Calculated properties

We ran r2SCAN+rVV10 on the barium tin phosphide Ba3SnP3 (P21/c) and found that its calculated band gap is 1.03 eV. We ran r²SCAN on Al4GeSi3O14 (P2) (spin polarisation off) and found that its volume is 10.7 Å^3/atom. When Li3Ba2TaN4 (C2/c) is calculated with r2SCAN+rVV10, the bulk modulus K is 68 GPa. We ran r²SCAN on the erbium zinc germanide ErZnGe (P63/mmc) (remark: 4f levels left out) and found that its calculated band gap is 0.00 eV. We ran r2SCAN+rVV10 on rock salt YBi(100) (Fm-3m) and found that its electron work function is 4.00 eV. When the magnesium zinc telluride MgZn3Te4 (I-42m) is calculated with r2SCAN+rVV10, the volume is 29.4 Å^3/atom. When the barium mercury oxide BaHgO2 (R-3m) is calculated with r²SCAN, the volume is 23.8 Å^3/atom. Experimentally, BaHgO2 (P6322) has a volume of 20.59 Å³/atom (diffraction). When a dilute P solute in ZrTi4N (C2/c) is calculated with r²SCAN, the ΔH_sol(P) is -1.75 eV, the P dissolution enthalpy under solute-saturated conditions is 2.11 eV and the relaxation volume of the P solute is 13.9 Å3. We ran r²SCAN on the cadmium iridium oxide Cd3IrO6 (R-3) and found that its net spin moment is 0.00 μB per atom. When olivine-type Ca2SiSe4 is calculated with r2SCAN+rVV10, the volume is 27.9 Å^3/atom. When intermetallic NbCoRu(013) (Imma) is calculated with r²SCAN, the surface energy σ is 2.64 J/m2. We ran r²SCAN on the zirconium titanium nitride Zr2TiN (Immm) and found that its shear modulus μ is 78 GPa and its tensile modulus is 199 GPa. We ran an optimally tuned hybrid (PBE-based, with a spin-orbit correction) on wurtzite-stannite Cu2MgSiSe4 and found that its calculated smallest vertical gap minus fundamental gap at the optimally tuned hybrid level is 0.00 eV. When monoclinic GaTe (C2/m) is calculated with HSE06+D3, the formation energy is -0.40 eV per atom. When it is measured, the formation enthalpy is -78.8 kJ/mol (298 K, calorimetry). We ran a hybrid's calculation of manganese's light (HSE06 ΔSCF on r2SCAN+U's structure, scaled to measurement) on CaY2O4 (Fd-3m) and found that its Mn²⁺ photoluminescence (PL) energy is 2.541 eV. We ran r²SCAN on the hafnium niobium oxide HfNbO4 (I41md) and found that its shear modulus μ is 86 GPa and its tensile modulus is 229 GPa. We ran r²SCAN on K2(NO2)(NO3) (P1) and found that its density is 2.07 g/cm^3, its decomposition energy (negative if stable) is 18 meV atom⁻¹ and its cohesive energy is 3.82 eV per atom. When the (001) surface of NiRu5Al6 (Immm) is calculated with RPA, on RPBE's structures, the H adsorption energy (RPA) is -0.67 eV. When the lithium barium lutetium sulfide LiBaLuS3 (C2/m) is calculated with r²SCAN, the bulk modulus K is 57 GPa. We ran r²SCAN on the manganese germanide Mn2Ge (Pnma) and found that its density is 6.74 g/cm^3, its decomposition energy (negative if stable) is 13 meV atom⁻¹, its cohesive energy is 3.61 eV per atom and its electronic density of states at the Fermi level N(EF) is 0.61 per eV per atom. We ran r²SCAN on Cd(C5H3O2N2)(N3) (P21/c) and found that its equilibrium crystal shape (ECS) elongation is 2.1, its equilibrium morphology flatness is 2.21, its dominant facet family's share of the equilibrium crystal shape (ECS) area is 59 % and its formation energy ΔEf for a 5 nm crystallite is -0.121 eV per atom. When LiInSiO4 (Pnma) is calculated with r²SCAN, the calculated band gap is 4.00 eV. When the Fe_i defect in α-BiTaO4 is calculated with the study of a defect (r2SCAN, against HSE06's band edges), the E_f(defect) at EF = (EV + EC)/2 for the most favorable chemical potentials is 0.46 eV and the interstitial formation energy at mid-gap (elemental reference) is -0.08 eV. We ran HSE on the zirconium arsenide ZrAs2 (Pnma) and found that its calculated band gap is 0.00 eV.